DFT results

Sc5SnTe5 (C2/m) | r²SCAN+rVV10 | formation energy -1.29 eV/atom
Rb2BaO2 (rubidium barium oxide) (P-3m1, #164) | r²SCAN+rVV10 | formation energy -1.76 eV/atom
Tl2TiO3 (thallium titanium oxide) (Pnma, #62) | r²SCAN+U | formation energy -2.08 eV/atom
MoGeSi (P3212, #153) | r2SCAN | formation energy -0.21 eV/atom
Li3Ni7P4 (C2/m) | r2SCAN | formation energy -0.59 eV/atom
CsTlNiF6 (cesium thallium nickel fluoride) (Imma, #74) | r²SCAN+U | formation energy -2.38 eV/atom
Sr3WO6 (strontium tungsten oxide) (P21/c, #14) | r2SCAN | formation energy -3.00 eV/atom
matlockite-type BaClF (P4/nmm, #129) | rev-vdW-DF2 | formation energy -3.49 eV/atom
PtInGe (platinum indium germanide) (F-43m, #216) | r²SCAN+rVV10 | formation energy -0.41 eV/atom
PbTe2 (lead telluride) (P-3m1, #164) | optB86b-vdW | formation energy -0.07 eV/atom
LiMg2InTe4 (lithium magnesium indium telluride) (I-42m, #121) | r²SCAN+rVV10 | formation energy -0.88 eV/atom
Ca3Ni4B4N3 (I4/mmm, #139) | r2SCAN | formation energy -0.88 eV/atom
HfTa3C4 (Cmmm) | PBEsol | formation energy -0.78 eV/atom
Ca4Ti4O11 (calcium titanium oxide) (P1, #1) | r²SCAN+U | formation energy -3.30 eV/atom
ZrTe2 (zirconium telluride) (P-3m1, #164) | vdW-DF-cx | formation energy -0.89 eV/atom; vs lab value: formation enthalpy -294.1 kJ/mol (powder, 298.15 K, fluorine combustion calorimetry)
YHf2N3 (yttrium hafnium nitride) (P-3m1, #164) | r2SCAN | formation energy -1.94 eV/atom
orthorhombic YNiO3 perovskite | r2SCAN | formation energy -2.52 eV/atom
BaSe3 (barium selenide) (P-421m, #113) | vdW-DF-cx | formation energy -1.13 eV/atom
Ac4P3S (Cmmm, #65) | r²SCAN+rVV10 | formation energy -1.95 eV/atom
Mg2Cu3Si (magnesium copper silicide) (P63/mmc, #194) | r2SCAN | formation energy -0.24 eV/atom
Sc2MgSi2 (scandium magnesium silicide) (P4/mbm, #127) | r2SCAN | formation energy -0.71 eV/atom
BaAg2Au4 intermetallic (I4/mmm, #139) | r2SCAN | formation energy -0.37 eV/atom
NaPt4Ge2 (sodium platinum germanide) (P42/mnm, #136) | r2SCAN | formation energy -0.49 eV/atom
HoNi2B (P6422) | r²SCAN+rVV10 | formation energy -0.54 eV/atom
CaAu6Si2 (R-3m) | r2SCAN | formation energy -0.28 eV/atom
ScCu4In (F-43m) | r2SCAN | formation energy -0.30 eV/atom
BaLaRh4 intermetallic (F-43m, #216) | r2SCAN | formation energy -0.44 eV/atom
KCu2NbSe4 (potassium copper niobium selenide) (Ama2, #40) | r2SCAN | formation energy -0.87 eV/atom
fluorite CeO2 | r2SCAN | formation energy -3.72 eV/atom; vs lab value: formation enthalpy -3.6 eV/atom (298 K)
AgGa3As2Se2 (C2) | r2SCAN | formation energy -0.43 eV/atom
In2AlN3 (Cmc21) | HSE06 | formation energy -0.44 eV/atom
HfZnAl2 intermetallic (P4/mmm, #123) | r2SCAN | formation energy -0.43 eV/atom